K3Re2OBr10 (I4/mmm, #139), uniaxial ε_[001] = -3%, ε⊥ = 0 / PBE (remark: doubtful: the average over energy may be far from the value at the Fermi level itself, and can even change the other way) / density of states within about 0.4 eV of the Fermi level 0.337 states/eV per atom / spin polarisation near the Fermi level -37.70 %
Cu2AlGaO4 (P-3m1) / LDA / calculated band gap 1.20 eV; vs measured: CuAl0.5Ga0.5O2 (alloy, R-3m): band gap = 2.84 eV (optical absorption)
CaHgF3 (R3c, #161) / PBEsol / lattice constant a 6.098 Å / lattice constant c 15.30 Å / density 6.018 g/cm³ / mean distance to the nearest neighbour 2.298 Å
In5Al2P2As5 (R3m) / PBEsol / lattice constant a 4.179 Å / lattice constant c 71.78 Å / density 4.885 g/cm³ / mean distance to the nearest neighbour 2.534 Å
Ti2BiAlO6 (P4/mmm, #123), P = 7.5 GPa / MACE-MPA-0 (machine-learned potential) / volume 11.8 Å³/atom
CdHgZn2S4 (P3m1) / HSE06@PBE / calculated band gap 1.65 eV
ZrSnSe4, sheet, isotropic in-plane strain of +1.5% / HSE06 / ionization energy 6.55 eV
cubic perovskite PbSnO3 (Pm-3m) / PW91 / mean electron effective mass 0.25 m_e
LaScBr4Cl2 (Pm, #6), uniaxial strain ε = -0.75% along [001] / PW91 (remark: doubtful: the cell may not be fully relaxed) / mean electron effective mass 2.13 m_e
Ga2AlN3 (Imm2, #44), uniaxial strain ε = -1% along [010] / r²SCAN+rVV10+SOC / mean electron effective mass 0.23 m_e
Ge2ZrNbO6 (Pmm2, #25) / MACE-MPA-0 (machine-learned potential) / formation energy -2.18 eV/atom
BaCaAu2Si2 (Pmm2), -3% uniaxial strain along [001] / PBE / density of states within about 0.2 eV of the Fermi level 0.546 states/eV per atom